Simulation summary

Formula & Space group & Case & Method & Remark & Result & measured \\
\hline
rocksalt CHf & - & -1% (110) biaxial strain & DFT (PBEsol) & - & DOS near EF (about ±0.2 eV) 0.144 states/eV per atom; direction-averaged in-plane stress σip (positive for tension) -5.822 GPa & - \\
Co4Ni3Cu & Pmmm & at 2 GPa & DFT-LDA & - & total magnetic moment per atom 0.99 μ_B/atom & - \\
GeSi5 & I-4m2 & biaxially strained by -1.5% in the (110) plane, cell otherwise fixed & PET-MAD-S 1.6 (machine-learned potential) & - & energy relative to the unstrained structure 5.751 meV atom⁻¹; direction-averaged in-plane stress σip (positive for tension) -3.103 GPa & - \\
Ba3Si4 & P4_2/mnm & +1.5% (110) biaxial strain & DFT (PBEsol) & - & volume 30.3 Å^3/atom & - \\
WMoO6 & Cmm2 & - & PET-OMat-S (machine-learned potential) & - & volume 14.4 Å^3/atom & - \\
Cu2Te & C2/c & - & DFT (PBE) & - & formation energy per atom 0.11 eV atom⁻¹ & Cu2Te (phase not stated): formation enthalpy -10 kcal/mol (298 K) \\
Hf2Zr2SnO10 & R-3m & - & DFT (PBEsol) & - & formation energy per atom -3.09 eV atom⁻¹ & - \\
α-GeTe & R3m & - & DFT (PBEsol) & - & unit-cell parameter a 4.163 angstrom; c lattice constant 10.47 angstrom; density ρ 6.351 g/cm³; mean NN distance 2.833 angstrom; distance from germanium to the closest atom in its first coordination shell 2.833 angstrom; maximum first-shell Ge–neighbour separation r_max 3.120 angstrom & a = 4.173, c = 10.691 Å (300 K, diffraction), density 6.14 g/cm³ \\
HfZrO4 & P-4m2 & +2.4% biaxial strain in the (001) plane, other dimensions held & DFT (PBEsol) & without LO-TO splitting & top zone-centre optical mode 625 cm-1 & - \\
Cu2O & Pn-3m & - & DFT (PBE) & - & volume 13.3 Å^3/atom & volume 12.97 Å³/atom (diffraction) \\
N3TaWZr & P3m1 & - & DFT (PBE) & - & DOS near EF (about ±0.2 eV) 0.455 states/eV per atom & - \\
beta-Ti & - & - & MEAM (force field) & - & E − E_hcp 23.82 meV atom⁻¹ & - \\
AgCo & P-6m2 & - & DFT (PBEsol) & - & total magnetic moment per atom 0.85 μ_B/atom & - \\
Ba2NiO6V & P4/mmm & - & CHGNet 0.3.0 (machine-learned potential) & - & volume 13.0 Å^3/atom & - \\
CoFe2Ni & Cm & - & DFT (r2SCAN) & - & total magnetic moment per atom 2.03 μ_B/atom & - \\
Ba2VNbO6 & P4/mmm & - & DFT (PBE) & - & total magnetic moment per atom 0.16 μ_B/atom & - \\
As3GaIn2 & I-4m2 & cell parameters taken from In2GaSb3 & DFT-LDA & without LO-TO splitting & top zone-centre optical mode 193 cm-1 & - \\
BiAlSe3 & R-3c & - & PET-MAD-S 1.6 (machine-learned potential) & - & volume 23.8 Å^3/atom & - \\
ordered InSb0.75P0.25 & P-43m & - & PET-OMAD-S (machine-learned potential) & - & incompressibility 47 GPa & - \\
ordered AlP0.5As0.5 & R3m & - & HSE03 & - & calculated lowest direct band-gap energy E_dir 2.815 eV & - \\
Ge2HfO8Zr & Pm & - & MACE-MPA-0 (machine-learned potential) & - & incompressibility 195 GPa & - \\
Mn2FeNi & P4/mmm & -1.5% uniaxial strain along [110] & MACE-MPA-0 (machine-learned potential) & - & volume 12.0 Å^3/atom & - \\
HIV & P6_3/mmc & - & DFT (PBE) & - & unit-cell parameter a 4.800 angstrom; c lattice constant 7.143 angstrom; density ρ 4.168 g/cm³; mean NN distance 2.114 angstrom; distance from vanadium to the closest atom in its first coordination shell 1.786 angstrom; maximum first-shell V–neighbour separation r_max 1.786 angstrom & - \\
B2 RuAl & Pm-3m & -2.4% biaxial strain in the (001) plane & DFT (r2SCAN) & - & DOS near EF (about ±0.2 eV) 0.715 states/eV per atom; mean magnitude of the group velocity on the Fermi surface 5.999 10⁵ m/s; energy relative to the unstrained structure 19.11 meV atom⁻¹; direction-averaged in-plane stress σip (positive for tension) -9.710 GPa & - \\
SeTeW & P3m1 & - & rev-vdW-DF2 & doubtful & DOS near EF (about ±0.2 eV) 0.288 states/eV per atom & - \\
Ba3Zr2S7 & I4/mmm & - & SevenNet-0 (machine-learned potential) & - & volume 27.4 Å^3/atom & volume 26.55 Å³/atom (295 K, diffraction) \\
C8Ta5Zr3 & R-3m & +1.6% uniaxial strain parallel to [0001] & DFT (PBEsol) & - & unit-cell parameter a 3.181 angstrom; c lattice constant 63.82 angstrom; density ρ 11.36 g/cm³; mean NN distance 2.249 angstrom; distance from tantalum to the closest atom in its first coordination shell 2.229 angstrom; maximum first-shell Ta–neighbour separation r_max 2.243 angstrom & - \\
DyFe10V2 & Immm & - & DFT (PBE) & - & unit-cell parameter a 4.674 angstrom; cell length b 8.417 angstrom; c lattice constant 8.495 angstrom & - \\
ordered Sn0.5Ge0.5S & Pmn2_1 & strained +3% in shear between [001] and [010] & rev-vdW-DF2 & - & directionally averaged hole effective mass (harmonic mean) 0.341 m₀; energy relative to the unstrained structure 1.528 meV atom⁻¹; shear stress 0.715 GPa & - \\
PbZnTe2 & - & sheet, -0.5% biaxial strain in its plane & revPBE+D3(BJ) & - & energy relative to the unstrained structure 0.404 meV atom⁻¹; mean in-plane 2D stress (positive = tensile) -0.312 N/m & - \\
chalcopyrite BCuS2 & - & +2.4% (001) biaxial strain & DFT (PBEsol) & - & directionally averaged hole effective mass (harmonic mean) 0.633 m₀; energy relative to the unstrained structure 8.321 meV atom⁻¹; direction-averaged in-plane stress σip (positive for tension) 3.959 GPa & - \\
wurtzite BeO & P6_3mc & - & DFT (PBEsol) & - & calculated lowest direct band-gap energy E_dir 7.469 eV & band gap 10.59 eV (wurtzite) \\